Computed values

Compound & Space group & Case & Method & Remark & Result & measured \\
\hline
PtSSe$_{3}$Sn & No. 156 & +0.75% [0001]/[11-20] shear strain & r2SCAN+D3(BJ) & - & energy difference ΔE with respect to the unstrained lattice 0.049 meV per atom; τ 0.091 GPa & - \\
CCa$_{2}$Ni$_{6}$Sn & No. 166 & - & r²SCAN & - & mean density of states in a window of roughly ±0.2 eV centred on E$_{F}$ 0.502 states/eV per atom & - \\
CoTa & No. 11 & - & GGA-PBEsol & doubtful: it relaxed to a cell whose proportions differ from the given one's by over 8% & transverse sound velocity v$_{t}$ of the polycrystalline aggregate 2.580 km/s; Θ$_{D}$ (elastic) 358.1 K & - \\
Sn3Se4 & P21/c & - & rVV10 & - & lowest q = 0 optical phonon frequency ν$_{opt}$ (minus sign if imaginary) 21.34 1/cm & - \\
CdZnPbSe4 & I-4 & - & r²SCAN & - & m$_{e}$* 0.10 m0 & - \\
Co$_{2}$Hf$_{2}$Zn & No. 127 & - & MS0 & - & mean density of states in a window of roughly ±0.2 eV centred on E$_{F}$ 0.875 states/eV per atom & - \\
BSe & No. 225 & - & rev-vdW-DF2 & - & mean density of states in a window of roughly ±0.2 eV centred on E$_{F}$ 0.262 states/eV per atom; average Fermi velocity 14.62 10⁵ m/s; G$_{VRH}$ 81.65 GPa; VRH Young's modulus 198.4 GPa; total energy with respect to the R3m structure 1013 meV per atom; Hill-averaged Poisson ratio 0.215 & - \\
Bi$_{2}$O$_{6}$Te & No. 64 & - & PBEsol+D3(BJ) & doubtful: it includes the strain energy of another functional's geometry & formation energy per atom -1.3 eV per atom & - \\
Lu2AsTe & P3m1 & - & HSE & doubtful: it includes the strain energy of another functional's geometry & formation energy per atom -1.5 eV per atom & - \\
La2GeBr2 & P-3m1 & - & DFT-LDA & - & mean atomic volume 31 Å³ per atom & - \\
Os5Sn2Si & I4/mmm & - & PET-OMat-S (machine-learned potential) & - & mean atomic volume 16 Å³ per atom & - \\
CuAl2-type BCr$_{2}$ & - & - & DFT-LDA & - & mean atomic volume 9 Å³ per atom & volume = 9.67 Å³/atom (diffraction) \\
S$_{4}$Sb$_{3}$ & No. 166 & - & rVV10 & - & mean atomic volume 25 Å³ per atom & - \\
Au$_{4}$Ga$_{3}$Pb$_{3}$ & No. 156 & - & PET-OMAD-S (machine-learned potential) & - & lowest q = 0 optical phonon frequency ν$_{opt}$ (minus sign if imaginary) 18.98 1/cm & - \\
FePdSe$_{4}$ & No. 12 & magnetic ordering: 120° spiral & rev-vdW-DF2 & - & maximum site-projected spin moment 1.180 Bohr magnetons & - \\
Bi$_{2}$Ge$_{3}$O$_{9}$ & No. 176 & under biaxial strain of +1.5% in the (0001) plane & r²SCAN & - & ε$_{zz}$ (z normal to the (0001) plane) -1.181 % & - \\